GeSb2S4, sheet; HSEsol; calculated bandgap 0.30 eV
Bi3Te2S (#164), -2.4% biaxial strain in the (0001) plane, other dimensions held; HSE06 (remark: doubtful: the gap is so narrow that the bands may be crossed or inverted); calculated bandgap 0.13 eV
PbCd2Se3 (P-3m1); PBE (remark: doubtful: the gap is so narrow that the bands may be crossed or inverted); calculated bandgap 0.11 eV
titanium orthosilicate (#5), at 12 GPa; PBE; calculated bandgap 3.93 eV
Hf3TiVN5 (Imm2), +2% uniaxial strain along [010]; PBE (remark: doubtful); calculated bandgap 0.00 eV
Y2Sc2InN5 (#1), P1 order with 63% unlike pairs; HSE03; calculated bandgap 1.57 eV
VBiAl2O6 (R3), on the lattice of ScBiAl2O6; PBEsol; calculated bandgap 0.00 eV
Ga2AsBi (#115); AM05; calculated bandgap 0.00 eV
A-type lutetium sesquioxide, +0.8% uniaxial strain along [0001]; PBE; calculated bandgap 4.05 eV [observed: unstrained Lu2O3 (cubic, Ia-3): band gap = 5.8 eV]
HfSi (P63/mmc); WC; calculated bandgap 0.00 eV
SnSiO4 (#14), -2.4% biaxial strain in the (001) plane; HSE06@PBE; calculated bandgap 4.39 eV
GeFe2O4 (Fd-3m), at 12 GPa; r2SCAN; calculated bandgap 0.00 eV [observed: GeFe2O4 (spinel, Fd-3m) at ambient pressure: optical gap = 2.3 eV (single crystal, approximate, optical absorption edge)]
CdZn3O4 (#8); HSE06@PBE; calculated bandgap 1.92 eV [observed: CdZn3O4 (alloy, P63mc): band gap = 2.46 eV (film, near-band-edge luminescence)]
alpha-Ta5Si3 (I4/mcm), +1% biaxial strain in the (110) plane; WC; calculated bandgap 0.00 eV [observed: unstrained Ta5Si3 (I4/mcm): band gap = 0 eV (metallic, no gap)]
ZnSiCl6 (#143); PBEsol+D3(BJ); calculated bandgap 1.84 eV
wurtzite zinc monosulfide, -3.6% uniaxial strain along [11-20]; GW (G0W0 from PBE); calculated bandgap 3.30 eV [observed: unstrained ZnS (2H, P63mc): band gap = 3.91 eV (2 K, gap at Gamma)]
In3Ga5N8 (#6); LDA; calculated bandgap 0.86 eV
NbMoN2 (#164), P-3m1 order with 62% unlike pairs; rev-vdW-DF2; calculated bandgap 0.00 eV
Pb3Zr2TiO9 (#8), +0.75% uniaxial strain along [001]; PBEsol; calculated bandgap 2.76 eV
TaZrSi2O8 (Amm2), at 1.5 GPa; revPBE; calculated bandgap 0.00 eV
Ni2Cu2N (#123); HSE06; calculated bandgap 0.00 eV
Co2PdSi6 (Immm); r2SCAN; calculated bandgap 0.00 eV
WMoTe4, sheet; PBE0@PBE; calculated bandgap 2.36 eV
W4S5Te3 (#156), -1% uniaxial strain along [1-100]; LDA; calculated bandgap 0.00 eV
CoCu2 (#164), on the lattice of PtCu2; r2SCAN; calculated bandgap 0.00 eV
KLaZr2O6 (#38); HSE06@PBE; calculated bandgap 5.15 eV
InY6Li (#187), on the lattice of CaY6Li; r2SCAN; calculated bandgap 0.00 eV
NaLiZrMoO6 (#146), on the lattice of NaLiTiMoO6; PBEsol; calculated bandgap 2.40 eV
Ga2AlN3 (#186); PBEsol+D3(BJ); calculated bandgap 2.60 eV [observed: Ga2AlN3 (alloy, P63mc): band gap = 4.09 eV (film, photoluminescence peak)]
MgCd4Se5 (#119); r2SCAN; calculated bandgap 1.42 eV
iron monosilicide (#216); LDA (remark: doubtful: so small a gap may close between the k-points); calculated bandgap 0.05 eV [observed: FeSi (cubic, P213): band gap = 0.06 eV (approximate, below 100 K; gap closes at higher temperature)]
2H-tungsten(IV) sulfide; HSE06@PBE; calculated bandgap 1.47 eV [observed: band gap = 1.35 eV (layer-type)]